Q: What does Hartree-Fock give for NiMoO4 (Cmcm, no. 63) (ferromagnetic alignment)?
A: The largest spin moment on one atom is 1.869 μB.
As measured, NiMoO4 (C2/m) has an ordered moment of 1.62 μB (for Ni, 1.5 K, neutron powder diffraction).

Q: What does PBE+U give for Mg2CrAsO6 (Cmcm, no. 63)?
A: The largest spin moment on one atom is 2.920 μB.

Task: estimate the DFT (PBEsol) result for Gd2MoO6 (I-42m, no. 121) (P = 16 GPa).
Answer: largest spin moment on one atom 6.771 μB

Task: estimate the vdW-DF2 result for UO2Br (Cmcm) (+1.6% uniaxial strain along [100]).
Answer: largest spin moment on one atom 1.075 μB, energy relative to the unstrained cell 5.146 meV/atom and uniaxial stress, positive in tension 4.626 GPa

Q: What does DD-RSH-CAM give for BaSrCrNbO6 (F-43m, no. 216) (magnetic moments reversed on every other (111) plane)?
A: The largest spin moment on one atom is 2.901 μB.

Task: estimate the TM result for TlUF6 (R-3, no. 148).
Answer: largest spin moment on one atom 1.083 μB

Q: What does SCAN+rVV10 give for CrHfF6 (I4/mmm, no. 139) (magnetic moments reversed on every other (101) plane)?
A: The largest spin moment on one atom is 3.753 μB.

Q: What does DFT (PBEsol) give for wolframite-type MnMoO4 ((001) in-plane biaxial strain of -0.75%)?
A: The largest spin moment on one atom is 4.115 μB, the energy relative to the unstrained cell is 0.915 meV/atom and the mean in-plane stress, positive in tension is -1.486 GPa.

Q: What does HSE06 hybrid DFT give for Ti2Cu3 (I4/mmm, no. 139) ((001) in-plane biaxial strain of -1%) (remark: doubtful: the k-mesh, or the interpolation on it, may be too coarse)?
A: The largest spin moment on one atom is 0.570 μB.

Task: estimate the HSE06 hybrid DFT result for UZr2O6 (C2/m, no. 12).
Answer: largest spin moment on one atom 1.987 μB

Task: estimate the DFT (PBEsol) result for Mn3Sn2Se2 (R-3m, no. 166) (magnetic moments reversed on every other (0001) plane).
Answer: largest spin moment on one atom 1.940 μB and energy relative to the ferromagnetic start -6.26 meV per Mn atom

Q: What does r2SCAN+rVV10 give for C12H11Cl3CoN6 (P-1, no. 2) (P = 0.5 GPa)?
A: The largest spin moment on one atom is 2.463 μB.